* CuBaO2 (Cmcm): r²SCAN+U+rVV10 net magnetic moment 0.0 μB/atom
* Rh6FeB3 (Cm): r2SCAN net magnetic moment 0.5 μB/atom; vs observed: Rh6FeB3 (alloy, P63mc): saturation moment per atom 0.36 μB (magnetisation measurement)